DFT results

Formula, Space group, Case, experiment, Theory, Result
RhKS2, "P-3m1, trigonal", -, -, r2SCANh, computed smallest direct gap 2.264 eV
SnPb2CaTe4, "P2/m, monoclinic", +1.2% strain applied along the [001] axis, -, optPBE-vdW, computed smallest direct gap 0.771 eV
RbBeCl3, Cmc21, +2.4% uniaxial strain along [001], -, HISS, computed smallest direct gap 7.454 eV
CdBeO2, "Pmc2_1, orthorhombic", -, -, HSE06 hybrid DFT, computed smallest direct gap 2.769 eV; total-energy difference E − E_Pmn21 -25.91 meV per atom
Pb2SeTe, R-3m, +3% biaxial strain in the (0001) plane, "unstrained PbSe0.5Te0.5 (alloy, Fm-3m): band gap = 0.3 eV (300 K, optical gap)", HSE06 hybrid DFT, computed smallest direct gap 1.008 eV; E_strain 11.73 meV per atom; average of the two in-plane principal stresses (tension taken as positive) 1.912 GPa
ZnMg4O5, "R-3m, rhombohedral", pressurized to 12 GPa, -, DD-PBE0, computed smallest direct gap 7.056 eV
SnHfSi2O8, "I-4m2, tetragonal", -, -, DFT-LDA, computed smallest direct gap 3.115 eV
Zn3CdSe4, "P-43m, cubic", -, "Zn3CdSe4 (alloy, F-43m): band gap = 2.46 eV (film, 15 K, photoluminescence)", DFT-LDA, computed smallest direct gap 0.827 eV
MoZn3O6, "R-3, rhombohedral", -, -, HSE06 hybrid DFT, computed smallest direct gap 3.320 eV
phosphorus (P), "Amm2, orthorhombic", "+2% (001) biaxial strain, out-of-plane dimension fixed", "unstrained P (A17, Cmce): band gap = 0.3 eV", revPBE0, computed smallest direct gap 2.475 eV
PtSnSe, Pca21, -, -, DFT-LDA, computed smallest direct gap 0.494 eV
CsLi2Cl3, "Immm, orthorhombic", in the unit cell of Li2TlCl3, -, HSE06 hybrid DFT, computed smallest direct gap 6.912 eV
RaMg2TeS2, Immm, -, -, r2SCAN meta-GGA, computed smallest direct gap 1.916 eV
scandium oxide (Sc2O3), "R-3, rhombohedral", -, Sc2O3 (Ia-3): band gap = 6.0 eV (approximate), HSE06 hybrid DFT, computed smallest direct gap 5.958 eV
ZnSc2O4, "R3m, rhombohedral", -, -, HSE06 hybrid DFT, computed smallest direct gap 4.724 eV
K4InI3Br2, C2/m, "+3% uniaxial strain along [010], other dimensions held", -, HSE06 hybrid DFT, computed smallest direct gap 3.472 eV
Na4Fr4Te3Se, "I4mm, tetragonal", "ε = +3% along [110], all other strain components zero", -, HISS, computed smallest direct gap 2.706 eV; E_strain 3.218 meV per atom; applied uniaxial stress (σ > 0 for tension) 0.841 GPa
full-Heusler SnFe2Ti, -, applied [001]–[110] shear of +5.4%, -, HISS, computed smallest direct gap 2.017 eV; E_strain 20.30 meV per atom; shear stress component 9.307 GPa
brownmillerite In2Sr2O5, "Ima2, orthorhombic", "ε = +1.6% along [100], all other strain components zero", -, DSH, computed smallest direct gap 3.518 eV
MgSrSbH, "P3m1, trigonal", -, -, DD-r2SCANH, computed smallest direct gap 3.138 eV
BeCaAsH, "P3m1, trigonal", in the unit cell of SrBeAsH, -, PBEsol+D3(BJ), computed smallest direct gap 2.088 eV
YNaSeTe, "I2_12_12_1, orthorhombic", -0.8% equibiaxial strain in (001), -, HSEsol, computed smallest direct gap 3.208 eV
AlGaN2, "P2/m, monoclinic", -, -, HISS, computed smallest direct gap 4.565 eV
CaS2O6, "R3, rhombohedral", -, -, HSE06+D3(BJ), computed smallest direct gap 7.595 eV; VRH shear modulus G 5.93 GPa; E_Hill 15.58 GPa; C11 42.12 GPa; C12 21.85 GPa; C13 -1.23 GPa